Simulation summary

Sr$_2$HfPbO$_6$ (Amm2, no. 38), on the lattice of Sr2HfTiO6
functional: PBEsol
average nearest-neighbour interatomic distance: 2.124 Å
average Pb-site bond length (4 nearest neighbors): 2.015 Å

CaMg2Bi2 (P-3m1)
functional: PBE
calculated density: 5.487 g/cm³
average nearest-neighbour interatomic distance: 3.023 Å
cell parameter a: 4.787 Å
unit-cell edge length c: 7.726 Å
average Bi-site bond length (7 nearest neighbors): 3.117 Å
observed: density = 5.8 g/cm³ (Al2CaSi2 type, direct density measurement), a = 4.73, c = 7.68 Å (Al2CaSi2 type, X-ray diffraction)

HfPtSe4 (C2/m)
functional: r2SCAN+D3(BJ)
cell parameter a: 13.49 Å
unit-cell edge length b: 3.720 Å
unit-cell edge length c: 6.202 Å
calculated density: 8.061 g/cm³
average nearest-neighbour interatomic distance: 2.564 Å
lattice parameter β (conventional cell): 114.1 °

AgCl (P6$_3$mc, no. 186)
functional: PBE
computed minimum direct band gap: 1.301 eV
observed: AgCl (Fm-3m): smallest direct gap = 5.1 eV (roughly, at an unstated temperature, from the absorption edge)

CaTiB4C4 (P4/m)
functional: PBEsol
E$_{form}$: -0.23 eV/atom

Ga$_2$PSb (P$\bar{4}$m2, no. 115), +2.4% biaxial strain in the (001) plane
functional: CHGNet 0.3.0+D3(BJ) (machine-learned potential)
mean atomic volume: 23.9 Å³ per atom

BaSrNbTiO6 (Pmmm)
functional: r2SCAN
mean atomic volume: 13.0 Å³ per atom

TlLuS$_2$ (R$\bar{3}$m, no. 166), +1% uniaxial strain along [0001]
functional: PBEsol
cell parameter a: 3.860 Å
unit-cell edge length c: 22.39 Å
calculated density: 7.648 g/cm³
average nearest-neighbour interatomic distance: 2.797 Å
shortest Lu–neighbor distance in the first coordination shell: 2.673 Å
longest Lu–X distance (X = first-shell neighbor): 2.673 Å
observed: unstrained TlLuS2 (alpha-NaFeO2 type, R-3m): a = 3.98, c = 22.59 Å

WSeO$_6$ (Pmma, no. 51)
functional: PBE
calculated density: 5.131 g/cm³
average nearest-neighbour interatomic distance: 1.779 Å
cell parameter a: 7.425 Å
unit-cell edge length b: 7.352 Å
unit-cell edge length c: 4.255 Å
average Se-site bond length (5 nearest neighbors): 1.825 Å

LiFeHf$_2$O$_6$ (R3, no. 146)
functional: PBE+U
net magnetization: 0.50 Bohr magnetons per atom

Sn5Ge7Si4 (P3m1)
functional: PBEsol
E$_{form}$: 0.11 eV/atom

NbAs (I4$_1$md, no. 109)
functional: PBE
shear modulus (VRH average): 82.68 GPa
Young's modulus (Voigt–Reuss–Hill average): 211.6 GPa
elastic constant C$_{11}$: 265.2 GPa
elastic constant C$_{12}$: 141.9 GPa
elastic constant C$_{13}$: 106.2 GPa
elastic constant C$_{33}$: 216.5 GPa

NbNi9Al2 (P4/mmm), -0.75% uniaxial strain along [100]
functional: PW91
remark: doubtful
near-Fermi-level density of states (DOS, window half-width ≈ 0.4 eV): 0.492 states/eV per atom

Pt$_3$NiSi$_4$ (Pm, no. 6), +2% biaxial strain in the (010) plane
functional: PET-OMat-S (machine-learned potential)
mean atomic volume: 14.7 Å³ per atom

YNiGaAl2 (Pnma)
functional: PBE
largest local spin magnetic moment μ$_{spin}$: 0.000 μB

NaCl-type InAs
functional: PW91
near-Fermi-level density of states (DOS, window half-width ≈ 0.2 eV): 0.621 states/eV per atom
mean carrier speed at the Fermi energy: 7.726 10⁵ m/s
shear modulus (VRH average): 26.37 GPa
Young's modulus (Voigt–Reuss–Hill average): 69.25 GPa
elastic constant C$_{11}$: 131.2 GPa
elastic constant C$_{12}$: 26.97 GPa
observed: InAs (F-43m): shear modulus = 28 GPa, Young's modulus = 74 GPa

TiTe2, sheet
functional: WC
WF: 4.90 eV

In$_2$GaAlS$_6$ (Cm, no. 8), +2% biaxial strain in the (010) plane
functional: PBEsol
longest In–X distance (X = first-shell neighbor): 2.965 Å
relative change in the (010) interplanar spacing: -0.581 %

GaAl$_2$Bi$_3$ (P3m1, no. 156)
functional: PBE
remark: doubtful
near-Fermi-level density of states (DOS, window half-width ≈ 0.2 eV): 0.031 states/eV per atom

zinc-blende SiGe, +1.8% shear strain between [110] and [001]
functional: PBE
remark: doubtful
relative permittivity ε$_r$ (electronic contribution, averaged over directions): 15.77

KTlSnF6 (P3m1)
functional: AM05
CBM effective mass: 1.27 m₀

orthorhombic FeSe (Cmme, no. 67), +0.75% biaxial strain in the (001) plane
functional: HSE06
largest local spin magnetic moment μ$_{spin}$: 3.188 μB

NaLiNb$_2$O$_6$ (R3, no. 146)
functional: PBE
remark: doubtful: it includes the strain energy of another functional's geometry
E$_{form}$: -2.50 eV/atom

NiFe (R-3m)
functional: PBE
cell parameter a: 2.512 Å
unit-cell edge length c: 12.40 Å
calculated density: 8.416 g/cm³
average nearest-neighbour interatomic distance: 2.512 Å
observed: NiFe (tetrataenite, P4/mmm): density = 8.275 g/cm³ (calculated from cell)

SnTiTe4 (P-3m1)
functional: rev-vdW-DF2
near-Fermi-level density of states (DOS, window half-width ≈ 0.2 eV): 0.540 states/eV per atom

Hf$_2$N$_2$O (C2/m, no. 12)
functional: SCAN
remark: doubtful: it includes the strain energy of another functional's geometry
E$_{form}$: -2.49 eV/atom

BiAlO$_3$ (R3m, no. 160), at 2.5 GPa
functional: GLLB-SC
directionally averaged hole effective mass (harmonic mean): 1.049 m₀

Cd$_8$S$_7$Se (P3m1, no. 156), +4.5% uniaxial strain along [1-100]
functional: PBEsol+D3(BJ)
strain energy: 7.323 meV per atom
uniaxial stress σ (positive in tension): 2.206 GPa

MgZnO2 (F-43m)
functional: PBEsol
E$_{form}$: -2.06 eV/atom

Sn$_4$SeTe$_3$ (P4/mmm, no. 123), -4.5% biaxial strain in the (001) plane, other dimensions held
functional: PBEsol
remark: without LO-TO splitting
highest Γ-point phonon frequency: 138 cm⁻¹

CuScHfTiO$_6$ (R3, no. 146)
functional: PBE
calculated density: 6.087 g/cm³
average nearest-neighbour interatomic distance: 1.986 Å
cell parameter a: 5.263 Å
unit-cell edge length c: 14.70 Å
average Sc-site bond length (6 nearest neighbors): 2.158 Å

Re$_4$S$_2$SeTe$_5$ (Pm, no. 6)
functional: PBE
near-Fermi-level density of states (DOS, window half-width ≈ 0.4 eV): 0.309 states/eV per atom